B2 CoSi, -0.75% equibiaxial strain in (001)
functional: PET-OMat-S (machine-learned potential)
volume per atom: 10.8 Å^3/atom

tetragonal BeGeN2 [I-42d], +1.6% equibiaxial strain in (001)
functional: DFT (LDA)
volume per atom: 9.2 Å^3/atom

antifluorite Li2Te [Fm-3m], -1% biaxial strain in the (001) plane
functional: PBEsol+D3(BJ)
volume per atom: 20.9 Å^3/atom
experimental value: unstrained Li2Te (Fm-3m): volume = 22.93 Å³/atom (diffraction)

tetragonal PdMg2H4 [I4/mmm]
functional: DFT-PBEsol
volume per atom: 8.9 Å^3/atom

C54 TiSi2, -2.4% [100] uniaxial strain
functional: MACE-MPA-0 (machine-learned potential)
volume per atom: 13.8 Å^3/atom
experimental value: unstrained TiSi2 (Fddd): volume = 14.14 Å³/atom (diffraction)

tetragonal Ti3Si [I4/mmm]
functional: DFT-HSE06
volume per atom: 15.5 Å^3/atom

orthorhombic MgSiPAs [I212121]
functional: DFT-PBEsol
volume per atom: 21.9 Å^3/atom

orthorhombic CoLaSi3 [Fmm2]
functional: DFT-HSE06
volume per atom: 16.5 Å^3/atom

HfTiNS [R3m]
functional: vdW-DF3-opt1
volume per atom: 13.0 Å^3/atom

Cd3SnSe4 [I-42m], -1% uniaxial strain along [100]
functional: MACE-MPA-0 (machine-learned potential)
volume per atom: 32.5 Å^3/atom

orthorhombic NbReB2 [Amm2]
functional: PET-OMat-S (machine-learned potential)
volume per atom: 10.8 Å^3/atom

monoclinic ZrO2, -1.2% [010] uniaxial strain
functional: DFT-PBEsol
volume per atom: 11.6 Å^3/atom
experimental value: unstrained ZrO2 (P21/c): volume = 11.88 Å³/atom (diffraction)